DFT results

[r2SCAN0] fcc Au: volume = 17 Å³ per atom; vs measured: volume 16.88 Å³/atom (293 K, diffraction)
[B3LYP] ZrNiSn half-Heusler: formation energy = -0.8 eV per atom